Computed values

crystal; symmetry; system; theory; volume [Å³ per atom]; experiment
Sn2Cu3Ag3; P-6m2, no. 187; -; GGA-PBE; 17.6; -
titanium aluminide; I4_1/amd, no. 141; -; GGA-PBEsol; 15.9; -
HfSiO4; I41/amd; -; PET-OMAD-S+D3(BJ) (machine-learned potential); 10.6; volume 10.73 Å³/atom (diffraction)
layered LiCoO2; R-3m; -; revTPSS; 8.0; volume 8.04 Å³/atom (298 K, diffraction)
half-Heusler LiCdP; F-43m; -; GGA-PBEsol; 18.4; -
CdMgS2; P3m1, no. 156; -; GGA-PBEsol; 23.7; -
ZnCa2N2; I4/mmm, no. 139; -; GGA-PBE; 16.3; volume 16.26 Å³/atom (diffraction)
dicalcium nitride; R-3m, no. 166; -; GGA-PBE; 23.7; volume 24.02 Å³/atom (298 K, diffraction)
Al2PAs; P-4m2, no. 115; -1% biaxial strain in the (001) plane; r²SCAN; 21.4; -
Cs2AgSbCl6 double perovskite; Fm-3m; +2.4% biaxial strain in the (111) plane; WC; 29.7; unstrained Cs2AgSbCl6 (Fm-3m): volume 30.32 Å³/atom (213 K, diffraction)
Rb2IBr; P4/mmm, no. 123; -; optB88-vdW; 45.5; -
AlLiGe; P4/nmm, no. 129; -; PET-OMat-S (machine-learned potential); 18.4; AlLiGe (F-43m): volume 17.81 Å³/atom (293 K, diffraction)